Calculated properties

B3LYP gives ZnSO4·7H2O (P212121, orthorhombic) a formation energy per atom of -1.13 eV per atom. Experimentally, ZnSO4·7H2O (P212121) has a formation enthalpy of -735.6 kcal/mol for ZnSO4(H2O)7, or -1.181 eV/atom (goslarite, 298 K).
QSGW predicts that foordite (SnNb2O6) (geometry: r2SCAN) has a calculated band-gap energy of 3.50 eV. Experimentally, it has an optical gap of 2.33 eV (roughly, with about 2.45 eV in most powders from a flux, at an unstated temperature, by diffuse reflectance).
DFT (PBEsol) gives Be2SiO4 (R-3, rhombohedral) a static dielectric constant of 6.2. Experiment gives it a static permittivity of 6.21 (phenakite).
DFT (PBEsol) gives LiCuVO4 (Imma) a spin moment of copper of 0.56 μB. Measurements on it find an ordered moment of 0.31 μB (for Cu, by neutron diffraction, on a single crystal).
HISS gives PtS (P42/mmc, tetragonal) (geometry: r2SCAN) a calculated Eg (direct) of 2.60 eV. Experiment gives it a band gap of 0.64 eV (thermal gap).
revPBE+D3 predicts that SrGa2O4 (P21/c, monoclinic) has an electronic dielectric constant of 3.39.
PET-MAD (a learned potential that was trained on r²SCAN), at its own relaxed structure and not DFT's predicts that body-centered orthorhombic BeH2 has a volume of 7.8 Å³/atom. Experiment gives BeH2 (Ibam) a volume of 8.09 Å³/atom (diffraction).
revPBE gives K4Ge(P2S6)2 (C2/c, monoclinic) (remark: it relaxed far from the starting structure) a unit-cell parameter a of 14.119 angstrom, a unit-cell edge length b of 8.484 angstrom, a c of 25.197 angstrom and a unit cell parameter beta of 106.47 deg.